{"formula": "COSe", "sg": "R3m", "case": "keeping the COS lattice", "xc": "r2SCAN+rVV10", "computed smallest valence-to-conduction band gap at the same k-point [eV]": 4.111}
{"formula": "C8H7ClO2Ru", "sg": "P-1", "case": "+3% biaxial strain parallel to (001)", "xc": "HSE06+D3(BJ)", "computed smallest valence-to-conduction band gap at the same k-point [eV]": 4.017}
{"formula": "O5Pb3Si", "sg": "I4/mcm", "case": "keeping the Ba3SiO5 lattice", "xc": "rSCAN", "computed smallest valence-to-conduction band gap at the same k-point [eV]": 2.195}
{"formula": "BeCd4Se3Te2", "sg": "Imm2", "xc": "PBEsol", "computed smallest valence-to-conduction band gap at the same k-point [eV]": 0.523}
{"formula": "CBr2Se4", "sg": "Pna21", "xc": "HSE06+D3(BJ)", "computed smallest valence-to-conduction band gap at the same k-point [eV]": 2.366}
{"formula": "O7Sr2Ta2", "sg": "Cmc21", "case": "uniaxially strained by -0.75% along [010]", "lab value": "unstrained O7Sr2Ta2 (Cmcm): band gap 4.6 eV", "xc": "HSE06", "computed smallest valence-to-conduction band gap at the same k-point [eV]": 4.428}
{"formula": "Ca2SnTe3", "sg": "P-3m1", "xc": "evGW0@PBEsol", "computed smallest valence-to-conduction band gap at the same k-point [eV]": 1.946}
{"formula": "Cl", "sg": "Cmce", "xc": "RS-DDH", "computed smallest valence-to-conduction band gap at the same k-point [eV]": 6.052}
{"formula": "Zr2Pt3S5Se5", "sg": "P3m1", "xc": "LDA", "computed smallest valence-to-conduction band gap at the same k-point [eV]": 0.760}
{"formula": "C10H16N2O2", "sg": "P-1", "case": "pressure: 1 GPa", "xc": "DD-RSH-CAM", "computed smallest valence-to-conduction band gap at the same k-point [eV]": 5.991}
{"formula": "orthorhombic O4SnW", "case": "[010]–[001] shear strain: +1.2%", "lab value": "unstrained O4SnW (β, cubic, P213): band gap 2.6 eV", "xc": "HSE06", "remark": "doubtful: the differences between the cells may be largely numerical noise or rounding", "computed smallest valence-to-conduction band gap at the same k-point [eV]": 2.210}
{"formula": "BrH3KN", "sg": "P21", "xc": "HSE06", "computed smallest valence-to-conduction band gap at the same k-point [eV]": 5.410}
{"formula": "C3H6N2S", "sg": "P21/c", "xc": "HSE06+D3(BJ)", "remark": "doubtful: the cells may differ in a second way, such as a distortion that only some of them made, so their differences needn't come from the stated change", "computed smallest valence-to-conduction band gap at the same k-point [eV]": 4.949}
{"formula": "Cd3S2Te", "sg": "Cm", "xc": "PBE0-1/3", "computed smallest valence-to-conduction band gap at the same k-point [eV]": 2.586}
{"formula": "C2N2", "sg": "Pbca", "xc": "evGW@r2SCAN", "computed smallest valence-to-conduction band gap at the same k-point [eV]": 9.943}
{"formula": "cotunnite-type PbBr2", "sg": "Pnma", "lab value": "band gap 4.1 eV (8 K, two-photon excitation spectroscopy)", "xc": "GW (G₀W₀@r2SCAN)", "computed smallest valence-to-conduction band gap at the same k-point [eV]": 4.412}
{"formula": "Cd2S3Zn", "sg": "I4/mmm", "xc": "HSE06", "computed smallest valence-to-conduction band gap at the same k-point [eV]": 1.969}
{"formula": "ordered In0.375Ga0.625Se0.625S0.375", "sg": "P3m1", "xc": "LDA", "computed smallest valence-to-conduction band gap at the same k-point [eV]": 0.686}
{"formula": "Sn4GeTe5", "sg": "I4/mmm", "case": "+1.5% uniaxial strain along [001]", "xc": "HSE06", "computed smallest valence-to-conduction band gap at the same k-point [eV]": 0.311}
{"formula": "AgF6S16Sb", "sg": "C2/c", "case": "pressure: 2 GPa", "xc": "LDA", "computed smallest valence-to-conduction band gap at the same k-point [eV]": 1.895}
{"formula": "AlCu2ScSe4", "sg": "Aem2", "xc": "TASK", "computed smallest valence-to-conduction band gap at the same k-point [eV]": 0.762}
{"formula": "CsF6HgSc", "sg": "P312", "xc": "SCAN0", "computed smallest valence-to-conduction band gap at the same k-point [eV]": 6.448}
{"formula": "ordered Hf0.5Zr0.5Mo2O8", "sg": "C2", "case": "pressure: 10 GPa", "xc": "GLLB-SC", "computed smallest valence-to-conduction band gap at the same k-point [eV]": 4.856}
{"formula": "LaO3Y", "sg": "R-3", "case": "pressure: 3 GPa", "xc": "DD-r2SCANH", "computed smallest valence-to-conduction band gap at the same k-point [eV]": 6.835}